Computed values

| crystal | symmetry | system | functional | remark | result | observed |
|---|---|---|---|---|---|---|
| CaPtSi | P2_1/c | - | r²SCAN | - | spin polarization P of the electric current (P < 0 for minority spin) 0.0 %; minimum plasma frequency over all directions 2.04 eV; maximum plasma frequency over all directions 2.97 eV; ρ × λ 37.3 10⁻¹⁶ Ω m²; best-axis ρλ product 30.4 10⁻¹⁶ Ω m²; ρλ figure of merit along the least favorable axis 60.8 10⁻¹⁶ Ω m² | - |
| PtSiSm | I4_1md | - | r2SCAN, from the Fermi surface | - | average plasma frequency 3.89 eV | - |
| K2PbO3 (potassium metaplumbate) | Cmc2_1 | - | HSE | - | ΔE_f -1.18 eV/atom | - |
| K4BeAs2 | R-3m | - | HSE | - | calculated smallest direct gap 1.63 eV | - |
| AgPSr | P6_3/mmc | - | r²SCAN | - | atomic volume 23.3 Å^3/atom | volume 23.09 Å³/atom (diffraction) |
| Cs2I6KLu | Fm-3m | - | HSE | - | calculated band gap E_g 4.55 eV | - |
| K2SeO3 | P-3 | - | HSE | - | atomic volume 19.4 Å^3/atom | - |
| K2ZrF6 (dipotassium hexafluorozirconate) | C2/c | - | r2SCAN+rVV10 | - | G 25 GPa; Young's modulus E 63 GPa | - |
| YOI (yttrium oxide iodide) | P4/nmm | - | r2SCAN+D4 | - | atomic volume 23.9 Å^3/atom | - |
| InO2Rb | R-3m | - | HSE | - | atomic volume 15.5 Å^3/atom | - |
| ISbSr2 | R-3m | - | r2SCAN+rVV10 | - | atomic volume 39.3 Å^3/atom | - |
| HgPt | P4/mmm | - | r²SCAN | - | atomic volume 17.6 Å^3/atom | volume 16.88 Å³/atom (diffraction) |
| Cs2LiLuBr6 | Fm-3m | - | r2SCAN+rVV10 | - | atomic volume 32.2 Å^3/atom | - |
| CdSnTe4Tl2 | I-42m | - | r2SCAN, of the electrons alone | - | optical birefringence 0.161; RI 3.426 | - |
| Heusler AlFe2V | - | - | PBEsol, at 300 K with vibrations | - | finite-temperature volume V at 300 K (DFT-PBEsol, vibrations included) 11.31 Å^3/atom | - |
| AgCdNaSe2 | P3m1 | - | r²SCAN | - | magnetic moment 0.00 μB per atom | - |
| F6GaTl3 | Fm-3m | - | HSE | - | calculated band gap E_g 4.24 eV | - |
| fluorite-type niobium dihydride | - | - | r²SCAN | - | D_calc 6.71 g/cm3; decomposition energy ΔE_d (compound minus competing phases) -31 meV atom⁻¹; cohesive energy 3.97 eV/atom; total DOS at the Fermi energy 0.31 per eV per atom | cohesive energy 4.13 eV per atom |
| BiCa2Cl | R-3m | gap: own, wavelength: 2000, thickness: 500 | r2SCAN+rVV10 with independent particles and r2SCAN+rVV10's gap, at long wavelengths | - | long-wavelength refractive index (IPA) 2.72; zero-frequency birefringence at the independent-particle level 0.056 | - |
| FeAs2 | I4/mcm | - | r²SCAN | - | largest atomic magnetic moment 2.84 μ_B; volume magnetization μ_0M 0.67 T; abs((N_↑ − N_↓)/(N_↑ + N_↓)) at E_F 16 %; energetic preference for ferromagnetism over the lowest-lying alternative ordering 57 meV per magnetic atom | - |
| cubic lithium zinc antimonide | - | - | HSE06+D3 | - | calculated smallest direct gap 1.93 eV; D_calc 5.37 g/cm3; decomposition energy ΔE_d (compound minus competing phases) 17 meV atom⁻¹ | LiZnSb (GaGeLi type, P63mc): density 5.222 g/cm³ |
| AlAu2Hf | Fm-3m | - | r²SCAN | - | atomic volume 17.8 Å^3/atom | - |
| Li2MgS4Si | Pmn2_1 | - | AMSET (r2SCAN's bands fitted to HSE06's, with spin-orbit coupling) | - | AMSET-calculated hole mobility μ_h at 300 K 8.4 cm2/V·s; p-type PF_max (AMSET, 300 K) 7.3 μW/(cm K²); S (AMSET, p = 10¹⁹ cm⁻³, T = 300 K) 417 μV K⁻¹; hole conductivity σ_p from AMSET (10¹⁹ holes/cm³, 300 K) 9 S/cm; dimensionless figure of merit at 300 K, optimized over hole concentration, for an assumed phonon thermal conductivity 0.19; AMSET-calculated p-type mobility at 300 K along the axis with the second-highest mobility 4 cm2/V·s | - |
| TmPt2Si2 | I4/mmm | - | r²SCAN | 4f levels left out | calculated band gap E_g 0.00 eV | - |
| Cr3RhN | Pm-3m | - | r²SCAN | - | atomic volume 12.1 Å^3/atom | - |
| zirconium thallium carbide MAX phase | - | - | GGA-PBEsol | - | temperature coefficient of resistivity (TCR) due to electron-phonon scattering at 300 K 0.39 % per K | - |
| Rb2HfF6 | P-3m1 | - | r2SCAN+rVV10 | - | atomic volume 16.5 Å^3/atom | volume 17.43 Å³/atom (diffraction) |
| RbCu2TaSe4 | Ama2 | - | r2SCAN+rVV10 | - | G 12 GPa; Young's modulus E 32 GPa | - |
| LiTaF6 (lithium hexafluorotantalate) | Fm-3m | - | GGA-PBEsol | - | static dielectric constant ε_0 6.0 | - |
| LiSbF6 (lithium antimony hexafluoride) | Fm-3m | - | r²SCAN | - | magnetic moment 0.00 μB per atom | - |
| NaSbSe2 | C2/c | - | r2SCAN+rVV10, averaged at 300 K | - | mean hole effective mass m_h* 0.29 m₀ | - |
| RbPbI3 | Cmcm | - | HSE | - | calculated smallest direct gap 3.10 eV | - |